formula, space group, system, experimental value, method, remark, result
orthorhombic Sc₂TiN, Immm, -, -, PET-OMAD-S (machine-learned potential), -, lowest optical phonon frequency at Γ (imaginary shown as negative) 184.6 cm⁻¹
cubic LiPtAl₂, Fm3̄m, -, -, PET-OMAD-S (machine-learned potential), -, isotropic aggregate VP 4.928 km/s; isotropic aggregate VS 2.545 km/s; Debye temperature (elastic) 354.1 K
tetragonal AgGa₂PTe₂, I4̄m2, -, -, DFT (LDA), -, calculated energy band gap 0.00 eV
hexagonal LaPd₂Al, P6₃/mmc, -, -, AM05, -, density of states within about 0.2 eV of the Fermi energy 0.530 states/eV per atom
monoclinic KLaHf₂O₆, C2/m, -, -, DFT-HSE06, -, calculated energy band gap 5.20 eV
orthorhombic Li₂MgCdBiSb, Pmm2, +3.6% shear strain between [001] and [100], -, DFT-HSE06, without LO-TO splitting, highest optical phonon frequency at Γ 312 cm⁻¹
tetragonal MgZn₂S₂Se, I4̄m2, -, -, DFT-PBEsol, -, hole effective mass (harmonic mean over directions) 0.409 mₑ; isotropic shear modulus μ (Hill approximation) 26.08 GPa; E_VRH 69.25 GPa; elastic modulus C11 111.9 GPa; elastic modulus C12 33.62 GPa
tetragonal magnesium telluride, P4/nmm, -, MgTe (P63mc): volume = 32.42 Å³/atom (diffraction), rev-vdW-DF2, -, cell volume per atom 30.8 Å3/atom
rhombohedral NaGeSb, R3m, -, -, PET-OMat-S (machine-learned potential), without LO-TO splitting, highest optical phonon frequency at Γ 221 cm⁻¹
orthorhombic Ru₃ZnAl₄, Pmmm, -, -, DFT-r2SCAN, -, formation energy -0.63 eV atom⁻¹
monoclinic NbSnS₄, C2/m, -, -, r2SCAN+D3(BJ), -, length of lattice vector a 13.13 Å; b 3.531 Å; cell parameter along the c axis 6.444 Å; density ρ 4.318 g/cm³; average nearest-neighbor distance ⟨dNN⟩ 2.494 Å; average bond length from Sn to its 6 closest atoms 2.586 Å
Mg5CdZn4Sn2, I4/mmm, +0.8% biaxial strain in the (001) plane, -, DFT-r2SCAN, -, density of states within about 0.4 eV of the Fermi energy 0.323 states/eV per atom
monoclinic Mg₂Cd₄TeSSe₄, C2/m, -0.75% biaxial strain in the (001) plane, -, DFT-PBEsol, -, lowest optical phonon frequency at Γ (imaginary shown as negative) -32.63 cm⁻¹
triclinic Tl₂SeSO₅, P1, -, -, evGW0@r2SCAN, -, calculated energy band gap 5.15 eV
Mo4S5Se3, P3m1, -, -, r2SCAN+D3(BJ), -, calculated energy band gap 0.47 eV
hexagonal HfNbC₂, P6̄m2, -, -, DFT-PBEsol, doubtful: two programs disagree under PBEsol; without LO-TO splitting, highest optical phonon frequency at Γ 680 cm⁻¹
TaGeSi, Cmmm, -, -, PET-OMat-S (machine-learned potential), -, cell volume per atom 15.6 Å3/atom
orthorhombic Fe₆Al₃VSi₂, Cmmm, -0.8% uniaxial strain along [001], -, DFT-PBEsol, without LO-TO splitting, highest optical phonon frequency at Γ 411 cm⁻¹
trigonal CoPdNi₄, P3m1, -, -, PET-OMat-S (machine-learned potential), -, cell volume per atom 11.7 Å3/atom
rhombohedral Zr₃SnSe₈, R3̄m, -, -, r2SCAN+D3(BJ), -, formation energy -1.24 eV atom⁻¹
rhombohedral GaAlNP, R3m, -0.5% biaxial strain in the (0001) plane, -, DFT-r2SCAN, -, cell volume per atom 15.4 Å3/atom
tetragonal PoGa₂S₄, I4/m, -, -, r2SCAN+D3(BJ), -, hole effective mass (harmonic mean over directions) 0.832 mₑ
HfSnS4, P-3m1, 2 + 2 superlattice, -, r2SCAN+D3(BJ), -, density ρ 5.191 g/cm³; average nearest-neighbor distance ⟨dNN⟩ 2.554 Å; length of lattice vector a 3.644 Å; cell parameter along the c axis 23.67 Å; average bond length from Hf to its 6 closest atoms 2.544 Å; average bond length from Sn to its 6 closest atoms 2.565 Å
tetragonal Cs₂KRbSe₂, P4̄m2, on the lattice of Cs2KRbTe2, -, DFT-r2SCAN, without LO-TO splitting, highest optical phonon frequency at Γ 86 cm⁻¹